Computed values

Q: What does r2SCAN meta-GGA give for tetragonal YScZr6Cu4 (I4mm, No. 107)?
A: The B0 is 96 GPa.

Task: estimate the rVV10 result for monoclinic niobium(IV) sulfide (Cm, No. 8).
Answer: B0 52 GPa
Experiment gives NbS2 (3-layer polytype, R3m) a bulk modulus of 57 GPa (powder X-ray diffraction in a diamond anvil cell to 14 GPa).

Q: What does PET-OMAD-S+D3(BJ) (machine-learned potential) give for trigonal AlGeP (P3m1, No. 156)?
A: The B0 is 80 GPa.

Task: estimate the HISS result for Ag4Zn3 (P6/mmm).
Answer: B0 86 GPa

Task: estimate the SevenNet-l3i5 (machine-learned potential) result for orthorhombic Mg4La2PdPt (Amm2, No. 38).
Answer: B0 55 GPa

Q: What does PET-OMat-S (machine-learned potential) give for CoCuInBi (Pmn21)?
A: The B0 is 80 GPa.

Q: What does MACE-MPA-0 (machine-learned potential) give for tetragonal WCo8 (I4/mmm, No. 139)?
A: The B0 is 219 GPa.

Q: What does DFT (PBEsol) give for cubic VMnCoSi (F-43m, No. 216)?
A: The B0 is 260 GPa.